Calculated properties

[GFN1-xTB (tight binding)] gallium monoarsenide (GaAs): Vickers hardness (empirical estimate) = 4.474 GPa, longitudinal speed of sound in a polycrystal = 4.376 km/s, transverse speed of sound in a polycrystal = 2.438 km/s, elastic Debye temperature = 279.8 K [experiment: Knoop hardness = 7.5 GPa, longitudinal speed of sound = 5.24 km/s, transverse speed of sound = 3.35 km/s (single crystal, 300 K, piezoelectrically active shear mode), Debye temperature = 344 K (zincblende, 300 K)]
[PBE+D3(BJ)] LiRu3S6 (P-3m1): volume = 15.8 Å³/atom
[PBEsol] gallium monophosphide (GaP) (#166), (11-20) in-plane biaxial strain of +2% (remark: without LO-TO splitting): highest zone-center phonon = 437 cm-1 [experiment: unstrained GaP (zincblende, F-43m): highest zone-centre phonon = 365 cm⁻¹ (quoted experimental phonon frequency)]
[PET-OMat-S (machine-learned potential)] NiCu2Al (#10): shear modulus (Hill average) = 52.87 GPa, Young's modulus (Hill average) = 141.9 GPa, Poisson's ratio (Hill average) = 0.342, longitudinal speed of sound in a polycrystal = 5.471 km/s, transverse speed of sound in a polycrystal = 2.684 km/s, elastic Debye temperature = 391.6 K
[PBEsol] Nb2S5 (#139), pressurized to 4 GPa: lattice constant a = 6.449 Å, lattice constant c = 10.38 Å, density = 2.663 g/cm³, mean distance to the nearest neighbour = 2.267 Å, shortest distance from S to its first shell of neighbours = 2.207 Å, longest distance from S to its first shell of neighbours = 2.313 Å
[MACE-MPA-0 (machine-learned potential)] SnWTe4 (P3m1) (remark: doubtful: it includes the strain energy of another functional's geometry): formation energy = 0.07 eV/atom
[MACE-MPA-0 (machine-learned potential)] In2GaAs2Sb (#164), (0001) in-plane biaxial strain of -1.6%: energy relative to the unstrained cell = 2.635 meV/atom, mean in-plane stress, positive in tension = -1.130 GPa
[PBEsol] GeSiO4 (#113), uniaxially strained by +1.5% along [001]: lowest optical phonon at the zone centre (negative if imaginary) = 190.3 cm⁻¹, mean electronic relative permittivity = 3.942, long-wavelength refractive index (mean over directions) = 1.985, birefringence (extraordinary less ordinary index) = 0.079